Simulation summary

cubic cadmium sulfide [F-43m] (-2% axial strain in the [001] direction) was studied in GGA-PBEsol, where its volume equals 24.7 Å³/atom. In experiments on unstrained CdS (F-43m), the volume is 24.81 Å³/atom (diffraction). Within rSCAN, NaBiTi2O6 [P4mm] (remark: doubtful: it includes the strain energy of another functional's geometry) is found to have an energy relative to the P4/mmm structure of -53.01 meV/atom. Within EAM (force field), ZrTa2 [I4/mmm] (+3% axial strain along [001] at fixed cross-section) (remark: without LO-TO splitting) is found to have a highest zone-center phonon of 170 cm-1. Si8CGe7 [C2] (+1.5% biaxial strain in the (001) plane, other dimensions held) was studied in GGA-PBEsol, where its energy relative to the unstrained cell equals 5.743 meV/atom and its mean in-plane stress, positive in tension equals 3.106 GPa. Pt3Ni3GeSi2 [P-6] was studied in GGA-PBE, where its density of states within about 0.2 eV of the Fermi level equals 0.259 states/eV per atom. Zn7S4Se3 [R3m] (+1.2% biaxial strain in the (0001) plane) was studied in GGA-PBEsol, where its lattice constant a equals 3.920 Å, its lattice constant c equals 65.97 Å, its density equals 4.669 g/cm³, its mean distance to the nearest neighbour equals 2.362 Å, its shortest distance from Se to its first shell of neighbours equals 2.419 Å and its longest distance from Se to its first shell of neighbours equals 2.444 Å. Within r²SCAN, silica [P6422] (-0.8% (0001) biaxial strain) is found to have a lattice constant a of 5.019 Å, a lattice constant c of 5.593 Å, a density of 2.453 g/cm³, a mean distance to the nearest neighbour of 1.606 Å, a shortest distance from O to its first shell of neighbours of 1.606 Å and a longest distance from O to its first shell of neighbours of 1.606 Å. As measured, unstrained SiO2 (high-quartz, P6222) has a = 5.038, c = 5.46 Å. As measured, unstrained SiO2 (β-quartz, P6222) has a density of 2.53 g/cm³ (high-temperature form). Ta3Al3C5 [P63/mmc] was studied in PET-MAD-S 1.6 (machine-learned potential), where its bulk modulus equals 206 GPa.